Simulation summary

* PdPtAgGa (I4/mmm): HSE06 bulk modulus 147 GPa
* Al1 In1 Na2 S3 Se1 (P1): PET-OMAD-S (machine-learned potential) formation enthalpy -1.0 eV atom⁻¹
* Co1 Ni2 Zn3 Zr3 (P-62m): PBEsol minimum optical phonon frequency ω_min at the Γ point (imaginary modes negative) 119.5 cm^-1
* WPt3 (Pmmm): PET-OMAD-S (machine-learned potential) (remark: without LO-TO splitting) highest-frequency Γ mode without LO–TO splitting 201 cm^-1
* Cd3 Hg2 S4 Te1 (Imm2), under 1 GPa: HSE06 computed bandgap 0.7 eV
* Cl2 Mn1 O2 Pb2 (I4/mmm): r2SCAN mean density of states in a window of roughly ±0.2 eV centred on E_F 0.085 states/eV per atom, spin polarization around the Fermi energy 27.98 %, largest local spin magnetic moment μ_spin 4.171 μB
* Ir3Ga2Al (P4/mmm): PET-OMat-S (machine-learned potential) bulk modulus 215 GPa
* LaTa2Ru3 (P4/mmm): OFR2 formation enthalpy -0.3 eV atom⁻¹
* Hf1 O4 Ti1 (C2/m): r2SCAN a-axis lattice constant 10.84 Å, lattice constant b 3.926 Å, c lattice constant 7.699 Å, ρ 6.285 g/cm³, mean NN distance 1.946 Å, conventional unit-cell parameter β 110.5 deg [measured: Hf1 O4 Ti1 (Pbcn): density 7.21 g/cm³]
* Ag2 Au1 Mn1 S4 (I-42m), ε_biax = -0.5% in the (001) plane: LDA+SOC magnetic moment per atom 0.3 μB per atom
* Ge1 Ti3 (Pm-3n): r2SCAN bulk modulus 133 GPa
* Pb2 S1 Se2 Zn1 (P3m1): r2SCAN (remark: without LO-TO splitting) highest-frequency Γ mode without LO–TO splitting 288 cm^-1
* Ga1 In3 S2 Se2 (Cm), under 1.5 GPa: LDA average volume per atom 22 A^3/atom
* Al1 Ga1 S1 Te2 (Cc): r2SCAN average volume per atom 29 A^3/atom
* Br3 In1 (C2/m): SevenNet-l3i5+D3(BJ) (machine-learned potential) average volume per atom 31 A^3/atom [measured: volume 30.33 Å³/atom (diffraction)]
* HfNbRuCu (Pmmm): PBEsol average volume per atom 16 A^3/atom